Computed values

Task: estimate the rVV10 result for KOH (P2_1/c).
Answer: mean atomic volume 13.7 Å³/atom
Experimentally, it has a volume of 14.04 Å³/atom (diffraction).

Q: What does rVV10 give for CsCu2I3 (Cmcm)?
A: The mean atomic volume is 34.9 Å³/atom.
In the lab, it shows a volume of 35.30 Å³/atom (diffraction).

Q: What does MACE-MPA-0 (a learned potential that was trained on PBE), at its own relaxed structure and not DFT's give for farringtonite Mg3(PO4)2 (P2_1/c)?
A: The mean atomic volume is 12.7 Å³/atom.
In experiments on it, the volume is 10.99 Å³/atom (diffraction).

Task: estimate the revTPSS result for anti-CdI2-type Ta2C.
Answer: mean atomic volume 13.6 Å³/atom
Experiment gives Ta2C (P-3m1) a volume of 13.77 Å³/atom (293 K, diffraction).

Q: What does r²SCAN give for filled skutterudite LaOs4Sb12?
A: The mean atomic volume is 24.2 Å³/atom.

Q: What does optB86b-vdW give for cubic Laves phase HfCo2?
A: The mean atomic volume is 13.2 Å³/atom.
When it is measured, the volume is 13.68 Å³/atom (diffraction).

Q: What does rVV10 give for CsBiGeS4 (P2_1/c)?
A: The mean atomic volume is 29.0 Å³/atom.
As measured, it has a volume of 28.72 Å³/atom (153 K, diffraction).

Q: What does rev-vdW-DF2 give for shandite Co3Sn2S2?
A: The mean atomic volume is 15.5 Å³/atom.
Experiment gives Co3Sn2S2 (R-3m) a volume of 15.54 Å³/atom (diffraction).

Task: estimate the r²SCAN result for Cs3Sb2Br9 (P-3m1).
Answer: mean atomic volume 38.6 Å³/atom
In experiments on it, the volume is 37.80 Å³/atom (diffraction).

Task: estimate the rev-vdW-DF2 result for Tl3AsSe3 (R3m).
Answer: mean atomic volume 29.3 Å³/atom
As measured, it has a volume of 28.50 Å³/atom (diffraction).

Q: What does revTPSS give for hexagonal VB2?
A: The mean atomic volume is 7.7 Å³/atom.
In the lab, it shows a volume of 7.93 Å³/atom (295 K, diffraction).

Task: estimate the PBEsol result for Rb5Li6B11O22 (C2).
Answer: mean atomic volume 12.4 Å³/atom
As measured, it has a volume of 12.34 Å³/atom (153 K, diffraction).